Calculated properties

rev-vdW-DF2 predicts that PdCrSe4 (No. 10) (spins ferromagnetic) has a volume of 20 Å³/atom. CHGNet 0.3.0 (machine-learned potential) predicts that Ti4WCu3 (P4/mmm) (-3% biaxial strain in the (100) plane) has a volume of 15 Å³/atom. r2SCAN+D3(BJ) predicts that C12H14N4O6Zn (No. 2) has a volume of 9 Å³/atom. Experimentally, it has a volume of 10.34 Å³/atom (273 K, diffraction). EAM (force field) gives WTiCo8Al2 (P3m1) a volume of 13 Å³/atom. r2SCAN+D3(BJ) gives Sb3AsS3 (R-3m) a volume of 25 Å³/atom. r2SCAN predicts that Sr2AgZn2Sb3 (No. 194) (at 0.5 GPa) has a volume of 28 Å³/atom. HSE06 predicts that Au2Pb5 (No. 166) has a volume of 29 Å³/atom. r2SCAN gives Y3Rh2CuIn3 (No. 189) a volume of 21 Å³/atom. PBEsol gives TiIrGe (No. 187) a volume of 15 Å³/atom. r2SCAN+D3(BJ) predicts that Ti2Pt3S3Se7 (No. 156) has a volume of 21 Å³/atom. PBEsol gives Sc6AlGaO2 (No. 69) (-1% uniaxial strain along [010]) a volume of 16 Å³/atom. MS-B86bl gives Cs2NaAgF6 (No. 225) a volume of 19 Å³/atom. PET-MAD-S 1.6 (machine-learned potential) predicts that Ti2SC (P63/mmc) has a volume of 12 Å³/atom. Measurements on it find a volume of 12.49 Å³/atom (diffraction). PBEsol predicts that Rh2Al2Sn (No. 164) has a volume of 17 Å³/atom. PET-OMAD-S (machine-learned potential) gives Mn2B (I4/mcm) (at 8 GPa) a volume of 8 Å³/atom. In the lab, Mn2B (I4/mcm) at ambient pressure shows a volume of 9.29 Å³/atom (diffraction). PET-OMat-S (machine-learned potential) predicts that Sr2PtZn3Ga4 (No. 115) has a volume of 21 Å³/atom. PET-OMat-S (machine-learned potential) gives Mg3MnO4 (Pmmm) (-0.8% biaxial strain in the (010) plane) a volume of 10 Å³/atom. PBEsol gives ZnTe (P63mc) (-1% biaxial strain in the (0001) plane) a volume of 27 Å³/atom. When unstrained ZnTe (F-43m) is measured, the volume is 28.08 Å³/atom (diffraction). HSE03 gives Ag5Pd3 (No. 10) a volume of 17 Å³/atom. r2SCAN gives IrCuAl2 (No. 67) (at 6 GPa) a volume of 13 Å³/atom. PBEsol predicts that Mg2ScBiO6 (No. 146) has a volume of 12 Å³/atom. r2SCAN predicts that cubic Laves phase ScIr2 has a volume of 17 Å³/atom. In the lab, it shows a volume of 16.53 Å³/atom (diffraction). r2SCAN+D3(BJ) gives Mg2CdBr6 (No. 12) a volume of 27 Å³/atom. SevenNet-l3i5 (machine-learned potential) gives Ca3Ta2O3Se4 (P63) a volume of 21 Å³/atom. SCAN+rVV10 gives 1T-VS2 (P-3m1) (at 4.5 GPa) a volume of 16 Å³/atom. HSE06 gives HgGa4As4S (No. 160) (-1.2% biaxial strain in the (10-10) plane) a volume of 23 Å³/atom. OFR2 predicts that Ba3CaRu2O9 (No. 164) has a volume of 14 Å³/atom. In the lab, Ba3CaRu2O9 (P63/mmc) shows a volume of 14.60 Å³/atom (diffraction). r2SCAN+rVV10 gives Ag7Au (C2/m) a volume of 17 Å³/atom. SCAN+rVV10 predicts that Cd2MgSSe2 (No. 164) has a volume of 21 Å³/atom. vdW-DF2 predicts that Sr2NiAu (P63/mmc) has a volume of 35 Å³/atom. PET-OMat-S (machine-learned potential) gives PbHg2S2Se (Cmc21) a volume of 31 Å³/atom. SevenNet-0 (machine-learned potential) predicts that Sc2Zr6SO (Fm-3m) has a volume of 20 Å³/atom.